DFT results

r2SCAN+D4 run on MgCd2ZnS4 (space group Pm) (remark: without LO-TO splitting) finished: highest-frequency Γ mode without LO–TO splitting = 344 1/cm
DFT-PBE run on rocksalt sodium fluoride, +2% uniaxial strain along [110], other dimensions held (remark: without LO-TO splitting) finished: highest-frequency Γ mode without LO–TO splitting = 227 1/cm; vs measured: unstrained NaF (Fm-3m): highest zone-centre phonon = 250.5 cm⁻¹
optB88-vdW run on YCd3 (space group Fm-3m) (remark: without LO-TO splitting) finished: highest-frequency Γ mode without LO–TO splitting = 146 1/cm
DFT (LDA) run on Pb4SnS2Te3 (space group C2/m) (remark: without LO-TO splitting) finished: highest-frequency Γ mode without LO–TO splitting = 191 1/cm
PET-MAD-S 1.6 (machine-learned potential) run on Al3As2Sb (space group P3m1), +1.5% uniaxial strain along [0001] (remark: without LO-TO splitting) finished: highest-frequency Γ mode without LO–TO splitting = 361 1/cm
PBE+D3(BJ) run on rocksalt lanthanum monosulfide (space group Fm-3m) (remark: without LO-TO splitting) finished: highest-frequency Γ mode without LO–TO splitting = 268 1/cm
DFT-PBE run on PbCdSSe (space group P63mc), -0.75% uniaxial strain along [0001] (remark: without LO-TO splitting) finished: highest-frequency Γ mode without LO–TO splitting = 208 1/cm
DFT-PBE run on WMoSe4, 2D form, -2% biaxial strain in its plane (remark: without LO-TO splitting) finished: highest-frequency Γ mode without LO–TO splitting = 338 1/cm
PET-OMat-S (machine-learned potential) run on ZrNbFe2 (space group Amm2) (remark: doubtful: it relaxed to a cell whose proportions differ from the given one's by over 8%; without LO-TO splitting) finished: highest-frequency Γ mode without LO–TO splitting = 220 1/cm
DFT-r2SCAN run on In2AlP2As (space group P3m1) (remark: without LO-TO splitting) finished: highest-frequency Γ mode without LO–TO splitting = 382 1/cm
DFT (LDA) run on Al3InN4 (space group Pm-3m) (remark: without LO-TO splitting) finished: highest-frequency Γ mode without LO–TO splitting = 753 1/cm
PET-OMat-S (machine-learned potential) run on TiPd3 (space group Pm-3m), on the lattice of TiRh3 (remark: without LO-TO splitting) finished: highest-frequency Γ mode without LO–TO splitting = 238 1/cm
SevenNet-l3i5 (machine-learned potential) run on HfNb2TiO8 (space group Pmm2) (remark: without LO-TO splitting) finished: highest-frequency Γ mode without LO–TO splitting = 656 1/cm
PBE+D3(BJ) run on indium monoselenide (space group R3m), +1.5% biaxial strain in the (0001) plane, other dimensions held (remark: without LO-TO splitting) finished: highest-frequency Γ mode without LO–TO splitting = 217 1/cm; vs measured: unstrained InSe (gamma (layered), R3m): highest zone-centre phonon = 227 cm⁻¹ (Raman)
CHGNet 0.3.0+D3(BJ) (machine-learned potential) run on 1T-hafnium diselenide (remark: without LO-TO splitting) finished: highest-frequency Γ mode without LO–TO splitting = 214 1/cm
r2SCAN+rVV10 run on WMoS2Te2 (space group P-6m2), -0.8% biaxial strain in the (0001) plane (remark: without LO-TO splitting) finished: highest-frequency Γ mode without LO–TO splitting = 442 1/cm
MACE-MPA-0 (machine-learned potential) run on HfNb (space group C2/m) (remark: without LO-TO splitting) finished: highest-frequency Γ mode without LO–TO splitting = 159 1/cm
MACE-MPA-0 (machine-learned potential) run on W3MoB8 (space group P3m1) (remark: without LO-TO splitting) finished: highest-frequency Γ mode without LO–TO splitting = 867 1/cm
PET-OMAD-S (machine-learned potential) run on cadmium (space group P6/mmm) (remark: without LO-TO splitting) finished: highest-frequency Γ mode without LO–TO splitting = 119 1/cm
EAM (force field) run on FePtPd2 (space group Fm-3m) (remark: without LO-TO splitting) finished: highest-frequency Γ mode without LO–TO splitting = 220 1/cm
MACE-MPA-0 (machine-learned potential) run on TiW (space group Cmme) (remark: without LO-TO splitting) finished: highest-frequency Γ mode without LO–TO splitting = 171 1/cm
PET-OMat-S (machine-learned potential) run on Pd3Al (space group Pm-3m), on the lattice of Ni3Al (remark: without LO-TO splitting) finished: highest-frequency Γ mode without LO–TO splitting = 417 1/cm
DFT-r2SCAN run on germanium-I (remark: without LO-TO splitting) finished: highest-frequency Γ mode without LO–TO splitting = 296 1/cm; vs measured: highest zone-centre phonon = 300.7 cm⁻¹ (diamond, single crystal, 298 K, Raman scattering)
rigid-ion Morse (force field) run on magnesium titanate (space group R3m) (remark: without LO-TO splitting) finished: highest-frequency Γ mode without LO–TO splitting = 788 1/cm; vs measured: MgTiO3 (R-3): highest zone-centre phonon = 714 cm⁻¹ (powder, 293 K, Raman spectroscopy)